Simulation summary

Q: What does r2SCAN give for LiRhSi2O6 [R3, rhombohedral]?
A: The orientationally averaged effective hole mass (harmonic average) is 3.096 m0.

Task: estimate the HLE16 result for SrPbSnO4 [Cmcm, orthorhombic].
Answer: me* 0.66 m0

Task: estimate the EAM (force field) result for TaCo2Al [Fm-3m, cubic] ((110) biaxial strain, ε = -2%).
Answer: average volume per atom 13 Å^3/atom

Task: estimate the rMS-RPBEl result for Ce2FeNiN [P4/mmm, tetragonal].
Answer: average volume per atom 17 Å^3/atom

Task: estimate the LDA result for CaAt2 [P-3m1, trigonal].
Answer: orientationally averaged effective hole mass (harmonic average) 0.580 m0

Task: estimate the PBEsol result for CuNbO3 [P21/c, monoclinic] ((100) biaxial strain, ε = +0.8%).
Answer: strong-absorption onset (α = 10 μm⁻¹) 1.517 eV, reflectivity at 589 nm 35.95 %, refractive index n (λ = 589 nm) 3.239, Im(ñ) at 589 nm 1.502, refractive index n (λ = 193 nm) 1.922 and Im(ñ) at 193 nm 1.481

Task: estimate the vdW-DF3-opt2 result for NiTa2Ge2 [C2/m, monoclinic].
Answer: density of states N(E) averaged over approximately EF ± 0.2 eV 0.261 states/eV per atom

Task: estimate the SCAN result for K3SeF [Pm-3m, cubic].
Answer: orientationally averaged effective hole mass (harmonic average) 0.919 m0

Q: What does HSE06 give for Zn4P6N12O [I-43m, cubic]?
A: The computed energy gap is 4.6 eV.

Q: What does r2SCAN+D4 give for C11H17NO3 [P1, triclinic] (remark: doubtful)?
A: The me* is 4.47 m0.

Task: estimate the MACE-MPA-0 (machine-learned potential) result for Cr3Fe2Pt [P3m1].
Answer: wavenumber of the lowest-lying optical phonon at the Brillouin zone centre (negative if imaginary) -78.40 cm-1

Task: estimate the r2SCAN result for Au2CdGeS4 [Pmn21] (+1.6% biaxial strain in the (100) plane).
Answer: lattice constant a 7.795 Å, lattice constant b 7.315 Å, cell length c 6.693 Å, crystallographic density Dx 6.154 g/cc, nearest-neighbor distance averaged over all atoms 2.299 Å and shortest Cd–X distance (X in the first shell) 2.544 Å

Q: What does HSE06 give for Al6N5As [R3] (-1% biaxial strain in the (0001) plane)?
A: The average volume per atom is 12 Å^3/atom.

Task: estimate the N12 result for NiNb2O6 [Cmmm, orthorhombic] (remark: not the ground state).
Answer: net spin moment 0.2 μ_B/atom

Task: estimate the OFR2 result for InSnBi [Cm] (remark: doubtful: it includes the strain energy of another functional's geometry).
Answer: enthalpy of formation 0.1 eV per atom

Task: estimate the PBEsol result for CrMo2SiN2 [P4mm, tetragonal].
Answer: density of states N(E) averaged over approximately EF ± 0.2 eV 0.490 states/eV per atom

Q: What does PBEsol+D4 give for C2H2N2O [Pnma, orthorhombic]?
A: The average volume per atom is 11 Å^3/atom.

Task: estimate the HSE06+D3 result for C14H4S12 [P-1, triclinic].
Answer: computed energy gap 2.1 eV

Q: What does HSE06 give for ordered Mg0.2Cd0.4Hg0.4Se [Imm2, orthorhombic]?
A: The computed energy gap is 1.0 eV.

Task: estimate the r2SCAN result for M-Nb2O5.
Answer: average volume per atom 14 Å^3/atom
As measured, it has a volume of 14.29 Å³/atom (diffraction).

Task: estimate the SCAN+rVV10 result for Li2PbGeS3Se [Cc] (remark: doubtful: it includes the strain energy of another functional's geometry).
Answer: E − E(Cm order, 50% unlike pairs) 0.843 meV per atom

Q: What does PET-OMAD-S (machine-learned potential) give for ordered Ga0.75Al0.25P0.25Sb0.75 [R3m, rhombohedral] ((0001) biaxial strain, ε = +0.5%)?
A: The average volume per atom is 27 Å^3/atom.

Task: estimate the PBEsol result for CeBiTe [P4/nmm, tetragonal] (at the lattice parameters of LaBiTe).
Answer: nearest-neighbor distance averaged over all atoms 3.217 Å and average Ce-site bond length (9 nearest neighbors) 3.365 Å

Task: estimate the HSE06 result for Cu2CdSiS4 [Pmn21, orthorhombic].
Answer: computed energy gap 2.4 eV
Measurements on it find a band gap of 2.45 eV (orthorhombic).